Simulation summary

Lu6Mg3O2N2Se6F2 in P-1 / r2SCAN+rVV10 / volume 17.6 Å³/atom
O5V2 in #85 / HSEsol / volume 12.8 Å³/atom; vs expt.: O5V2 (Pmmn): volume = 12.91 Å³/atom (diffraction)
NNaSn(11-20) in #160, slab: large / the study of adsorption in HSE06 (starting from r2SCAN's structures) / adsorption energy of H by HSE06 -1.23 eV
BaC2K4N4O in #12 / r2SCAN / volume 18.2 Å³/atom
OTi4Zn2 in #227 / r2SCAN / formation energy -0.97 eV/atom
CrCl2 in C2/m / r2SCAN+U+rVV10 / volume 22.6 Å³/atom; vs expt.: CrCl2 (Pnnm): volume = 22.88 Å³/atom (diffraction)
AgHg2Zr5 in #132 / PBEsol / volume 20.4 Å³/atom
YRu2B2 in Fddd / r2SCAN / density 7.28 g/cm³ / energy above competing phases -47 meV/atom / cohesive energy 6.43 eV/atom / states at Fermi level 0.26 per eV per atom
PdPtSiZn in #63 / a learned potential, on a structure that the potential relaxed and DFT didn't / volume by a learned potential, on a structure that it relaxed and DFT didn't 15.03 Å³ per atom / formation energy by a learned potential, on a structure that it relaxed and DFT didn't -0.454 eV per atom / energy above rivals by a learned potential, on a structure that it relaxed and DFT didn't 200 meV per atom
CsN4ReSi in #164 / r2SCAN+rVV10 / volume 17.1 Å³/atom
B6N5 in #12 / r2SCAN / volume 9.7 Å³/atom
As24Ge16MnP7SbZn15 in #1 / r2SCAN / volume 22.2 Å³/atom
PoO(TeO3) in Ima2 / r2SCAN+rVV10 / computed band gap 3.26 eV
NaLi2Al3Sb2Te2Br2 in Pmc21 / a fit to the RPA's screening (on r2SCAN's bands) / inverse range of the screening 1.09 Å⁻¹
inverse Heusler CoMn2Si in #216 / r2SCAN / shear modulus 117 GPa / Young's modulus 285 GPa
AlCuMg3Te5 in #1 / r2SCAN+rVV10 / shear modulus 17 GPa / Young's modulus 45 GPa
Ga9Pt2Tm3 in #71 / r2SCAN / formation energy -0.74 eV/atom
Sb2Se3 in #12 / HSE06+D3 / computed least direct gap 0.85 eV / computed band gap with spin-orbit coupling 0.62 eV / density 6.18 g/cm³ / energy above competing phases 22 meV/atom; vs expt.: Sb2Se3 (orthorhombic, Pnma): band gap = 1.2 eV (0 K, approximate), density = 5.8 g/cm³; Sb2Se3 (phase not stated): smallest direct gap = 1.17 eV (polycrystal, stoichiometric)
AsC3Zr4 in #194 / PBEsol / volume 14.3 Å³/atom
AsGaS4 in #82, Vac_As⁰ / r2SCAN+rVV10 / change of the net moment by a vacancy 1 μB
Ra3SnSi3Se in Cm / HSE06 / computed least direct gap 0.99 eV / computed band gap with spin-orbit coupling 1.00 eV
Pt9Si2As6 in Fm-3m / r2SCAN+rVV10 / formation energy -0.35 eV/atom
AsPt2Te3 in #12 / r2SCAN / volume 24.4 Å³/atom
Cs3InI4 in Im-3m / r2SCAN+rVV10 / density 4.80 g/cm³ / energy above competing phases 35 meV/atom / cohesive energy 2.78 eV/atom
Co2Hf in #191, spin polarisation off / r2SCAN+rVV10 / computed band gap 0.00 eV
CeNb3O9 in #51 / r2SCAN / volume 13.8 Å³/atom
Li6Rh4Pt8Ge3Si3 in C2/m, (100) surface / r2SCAN / adsorption energy of whole CO2 in r2SCAN -0.62 eV
AgO3Ta(001) in #12, slab: large / the study of adsorption in HSE06 (starting from r2SCAN's structures) / adsorption energy of CO by HSE06 -0.73 eV
Ba2Cu19Li10 in #187 / r2SCAN / formation energy -0.01 eV/atom
CsCu2VTe4 in Ama2, neutral Cu vacancy / r2SCAN / change of the net moment by a vacancy 0.00 μB
CsP2Pa(0001) in #166, same facet, different termination / r2SCAN+rVV10 (remark: may be polar) / surface energy 1.05 J/m2
B3CuLa2Na2O9 in #38 / HSE06 / computed band gap 3.80 eV